Simulation summary

According to PET-MAD-S 1.6 (machine-learned potential), Ge6Ta2Zr (C222) has an aggregate shear-wave velocity VS of 3.113 km s⁻¹ and a θD from elastic constants of 400.7 K.

According to r2SCAN, Bi2Pd4Sr (P42/mnm) has a lattice parameter along the a axis of 8.311 Å, a c lattice constant of 4.346 Å, a ρ of 10.30 g/cm3, an average nearest-neighbour interatomic distance of 2.840 Å and a minimum distance between any two atoms of 2.759 Å.

At the vdW-DF-cx level, Pd substituting for Ni (3-fold site) in Ti4NbNi3Ge4 (Pm) (1 in 6) (remark: doubtful: it includes the strain energy of another functional's geometry) shows an energy of substitution of -0.22 eV.

According to TM, the Lu_Mg defect in B4Mg (Pnma) (1 in 8) has a calculated occupied-unoccupied gap of 0.000 eV.

According to LDA, the Au2Pt(10-10) surface (P-3m1) (12.2 Å film) has a density of states within about 0.2 eV of the Fermi energy of 0.500 states/eV per atom.

According to PBEsol, Ag2SiTe3 (Cmc21) has a formation energy from the elements of -0.02 eV atom⁻¹.

According to HSE06+D3, a free-standing 2D crystal of BiBrS (P21/m) (1 layer) has a CBM depth below vacuum of 4.70 eV.

According to r²SCAN+rVV10, the As_N defect (3-fold site) in CHgN2 (P21/c) (1 in 16) (remark: doubtful: the cell isn't fully relaxed) has an energy of substitution of 0.45 eV.

According to r2SCAN, the O_F defect in cubic F6Rb2Ti (Fm-3m) (1 in 24) has a net μ_spin per cell of 1 Bohr magnetons and a largest single-site spin moment (m_max) of 0.798 Bohr magnetons.

At the PBEsol level, the N_C defect (next to 6 Ti) in C5Ta2Ti3 (R-3m) (1 in 20) shows an energy of substitution of -2.12 eV.

According to WC, the (001) surface of Pb2O3 (Pnma) (8.8 Å film) has an E_vac − E_VBM of 5.01 eV.

According to SCAN, GeO8Zr3 (P-43m) (remark: doubtful: it includes the strain energy of another functional's geometry) has a mixing energy relative to GeO2 and ZrO2 in the Pbcn structure of -49.80 meV per atom.

At the LDA level, the NbSi2Ta2(100) surface (P4/mbm) (13.4 Å film) (remark: doubtful: it includes the strain energy of another functional's geometry) shows a surface energy γ of 2.90 J/m^2.

According to HISS, a free-standing 2D crystal of Nb2Se3 (P3m1) (2 layers) has a calculated Eg of 0.00 eV. Experimentally, bulk Nb2Se3 (P21/m) has a band gap of 0 eV (a metal, no gap).

According to PET-OMAD-S (machine-learned potential), the neutral Mg_Sn defect in Mg6Sn3Sr2 (P31m) (33-atom cell, from the pure elements) has a formation energy E_f of 1.66 eV.

According to GFN1-xTB (tight binding), ordered In0.25Al0.25Ga0.5As0.5P0.5 (Pm) has an atomic volume of 23.2 Å³ per atom.

At the r2SCAN level, the (311) facet of blue gold (AuIn2) (7.9 Å film) shows a surface energy γ of 0.80 J/m^2.

According to PET-OMAD-S (machine-learned potential), Pt2RhSn4 (R-3m) has a lowest Γ-point phonon frequency excluding acoustic modes (imaginary reported as negative) of 56.84 cm^-1.

At the r2SCAN level, the N_O defect (2-fold site) in BiHf2NaO6 (R3) (1 in 18) shows an energy of substitution of 5.27 eV.

According to HSEsol, the (100) surface of LaSnO (P4/nmm) (6.1 Å film) has a calculated Eg of 0.00 eV.

According to PBEsol, FeO4P (P-1) has a largest single-site spin moment (m_max) of 3.775 Bohr magnetons. In experiments on FeO4P (Pnma), the ordered moment is 4.15 μB (for Fe, at 2 K, by neutron diffraction, on a powder).

At the r2SCAN level, LaAu2GaSn (P4/nmm) shows a lattice parameter along the a axis of 4.578 Å, a c lattice constant of 10.76 Å, a ρ of 10.62 g/cm3, an average nearest-neighbour interatomic distance of 2.808 Å and a minimum distance between any two atoms of 2.583 Å.

According to PBEsol, the Si_As defect in AsC2InTa4 (P-6m2) (1 in 4) has a density of states within about 0.4 eV of the Fermi energy of 0.377 states/eV per atom.

According to HSE06+D3(BJ), the neutral Sb_i defect in SbTe2Ti2 (R-3m) (35-atom cell, from the pure elements) (remark: doubtful: it includes the strain energy of another functional's geometry) has a formation energy E_f of 1.62 eV.

According to r2SCAN, the neutral H_i defect in ordered In0.25Ga0.75As0.25Sb0.75 (R3m) (32-atom cell, from the pure elements) has a formation energy E_f of 1.15 eV.

According to r2SCAN, the Ca_Cr defect in CCr2Ga MAX phase (P63/mmc) (1 in 16) (remark: doubtful) has a density of states within about 0.4 eV of the Fermi energy of 0.562 states/eV per atom, a spin polarization ratio near the Fermi energy of 35.89 %, a net μ_spin per cell of 16.42 Bohr magnetons and a largest single-site spin moment (m_max) of 2.324 Bohr magnetons.

According to r2SCAN, the RhSc4Zr(110) surface (C2/m) (12.6 Å film) has a density of states within about 0.2 eV of the Fermi energy of 1.054 states/eV per atom.

According to LDA, BiCo2O6 (P-31m) has a density of states within about 0.2 eV of the Fermi energy of 0.666 states/eV per atom, a spin polarization ratio near the Fermi energy of -46.25 % and a largest single-site spin moment (m_max) of 0.496 Bohr magnetons.

According to MS1, InSb2Te3Se (Pm) (remark: doubtful: it includes the strain energy of another functional's geometry) has a formation energy from the elements of -0.16 eV atom⁻¹.

According to PET-OMat-S (machine-learned potential), CaMgPt2Al (I-4m2) (remark: without LO-TO splitting) has a highest Γ-point phonon frequency of 326 cm^-1.

At the HSE06 level, a film with its surfaces parallel to the (11-20) planes of ordered K0.5Na0.5GeAs (about 8 Å thick) shows a calculated lowest direct band-gap energy E_dir of 1.205 eV.

According to HSE06, the neutral V_O defect (site 2 of 3) in HO2RbS (C2/m) (40-atom cell, from the pure elements) (remark: doubtful: it includes the strain energy of another functional's geometry) has a formation energy E_f of 2.96 eV.